Computed values

formula, space group, system, theory, remark, result, measured
B2 ScIr, Pm-3m, "(110) surface, 13.5 Å film", r2SCAN+rVV10, -, work function 4.32 eV, -
Ge2 Si1 Sn1, Pmc2₁, -, HSE, -, calculated min. direct gap 0.399 eV, -
Pb5SnS4Se2, P-3m1, "(10-10) surface, 10.9 Å film", SOGGA, -, electron affinity (EA) 4.00 eV, -
Ga9 Sr1 Zn3, P1̄, "neutral vacant gallium site (Va_Ga) (next to 10 Ga, 1 Sr and 3 Zn), calculated in a cell of 26 atoms", GGA-PBEsol, -, average nearest-neighbor outward relaxation at the defect site -0.074 angstrom; largest host-atom relaxation distance 0.259 angstrom, -
InAl4N5, I-4, "(100) surface, 3.5 Å film", HSE, -, E_surf 3.38 J/m², -
Pd1 Se3 Sn1, P2₁/m, "freestanding sheet, thickness 1 layer", r2SCAN+D3(BJ), -, work function 5.23 eV, -
La3Rh2AgIn3, P31m, "neutral La vacancy, 27-atom cell, from the pure elements", GGA-PBEsol, -, ΔEf 3.27 eV, -
Er1 Pb7 S8, I4/mmm, dopants on mutually distant sites, GGA-PBEsol, -, pair interaction energy E_int (negative values indicate attraction) -0.042 eV, -
Ag6 Sn1 Zn6, C2/m, "neutral vacant silver site (Va_Ag) (site 1 of 3), calculated in a cell of 26 atoms", r²SCAN, -, "near-Fermi-level density of states (DOS, window half-width ≈ 0.4 eV) 0.274 states/eV per atom", -
Cr2 N1 Rh1, R3m, "(112̄0) slab, thickness t = 5.4 Å", HSE, doubtful, "near-Fermi-level density of states (DOS, window half-width ≈ 0.2 eV) 0.317 states/eV per atom", -
hcp Cu, P63/mmc, "In substituting for Cu, under +1.5% of biaxial strain in the (0001) plane, 1 in 36", rSCAN, doubtful, "near-Fermi-level density of states (DOS, window half-width ≈ 0.4 eV) 0.321 states/eV per atom", -
InGaS2, C2/c, -, PET-OMat-S (machine-learned potential), -, cell volume per atom 26.4 Å^3/atom, -
CoGa2, Fddd, -, MACE-MPA-0 (machine-learned potential), -, frequency of the lowest Γ-point optical mode (negative values denote imaginary frequencies) 67.19 cm^-1, -
Cd2 Mg2 S3 Se1, Cm, "(010) slab, thickness t = 4.1 Å", r2SCAN+D3(BJ)-ATM, -, E_surf 0.53 J/m², -
B6 P5 Sb1, Cm, "substitutional sulfur impurity at the phosphorus site (S_P) (site 4 of 5), 1/10 substitution", HSE, doubtful: it includes the strain energy of another functional's geometry, substitutional energy 2.04 eV, -
2H-WS₂, -, "substitutional tellurium impurity at the tungsten site (Te_W), 1/8 substitution", r2SCAN+rVV10, -, substitutional energy 6.46 eV, -
Hf2Ni9Al, P4/mmm, "neutral Ni vacancy (site 4 of 4), 48-atom cell, from the pure elements", r2SCAN+rVV10, -, ΔEf 1.78 eV, -
In8 Sr1, I4/mmm, "(100) slab, thickness t = 4.9 Å", DFT-LDA, doubtful: it includes the strain energy of another functional's geometry, E_surf 0.67 J/m², -
Al8 As8 Ga1 In1 Sb2, C2, -, B1WC, doubtful: it includes the strain energy of another functional's geometry, energy relative to the composition-weighted average of GaAl₄As₄Sb and InAl₄As₄Sb in their Imm2 forms 0.415 meV/atom, -
Li1 Na1 S4 Ta2, P3̄m1, "(112̄0) slab, thickness t = 8.3 Å", mBEEF, -, E_vac − E_VBM 3.89 eV, -
Cu2 Ge1 Se3, Cmc2₁, -, GGA-PBEsol, -, formation energy from the elements -0.22 eV atom⁻¹, "Cu2 Ge1 Se3 (Cc): formation enthalpy = -170 kJ/mol (at 298 K, by electromotive force measurements)"
Au1 Na3 O2, P4₂/mnm, "(100) slab, thickness t = 9.7 Å", SOGGA, -, E_vac − E_VBM 3.40 eV, -
CoPtSe4, P2/m, -, LDA (VWN), -, "near-Fermi-level density of states (DOS, window half-width ≈ 0.2 eV) 0.352 states/eV per atom", -
Ir2 Sn1 Ti2, P4/mbm, "neutral vacant tin site (Va_Sn), 30-atom cell, μi = μi(pure element)", r²SCAN, -, ΔEf 2.25 eV, -
La3Pd, Cmcm, "(110) surface, 3.7 Å film", HSE, -, "near-Fermi-level density of states (DOS, window half-width ≈ 0.4 eV) 1.455 states/eV per atom", -
Ge3 La2 Rh4 Zn1, C222, "substitutional tin impurity at the germanium site (Sn_Ge) (4-fold site), 1/9 substitution", optB86b-vdW, doubtful: it includes the strain energy of another functional's geometry, substitutional energy 0.19 eV, -
D022 VAl3, I4/mmm, "Li substituting for V, 1 in 9", GGA-PBEsol, -, substitutional energy 1.22 eV, -
Ag2 Mg1 S4 Si1, I4̄2m, "(100) slab, thickness t = 5.5 Å", DFT-LDA, -, E_vac − E_VBM 5.98 eV, -
Se4 Zr5, I4/m, "(110) slab, thickness t = 7.3 Å", GGA-PBEsol, -, work function 3.58 eV, -
Ni2 S6 Ta9, P6̄2m, -, r²SCAN, -, "near-Fermi-level density of states (DOS, window half-width ≈ 0.4 eV) 0.420 states/eV per atom", -
Al2 Ga3 Sr3, P2₁/m, "neutral strontium interstitial (Srᵢ), calculated in a cell of 32 atoms", r2SCAN+SOC, -, "near-Fermi-level density of states (DOS, window half-width ≈ 0.4 eV) 0.311 states/eV per atom", -
Cr1 V5, P6₃/mmc, "neutral vacant vanadium site (Va_V) (16-fold site), calculated in a cell of 36 atoms", HSE, -, "near-Fermi-level density of states (DOS, window half-width ≈ 0.4 eV) 0.616 states/eV per atom", -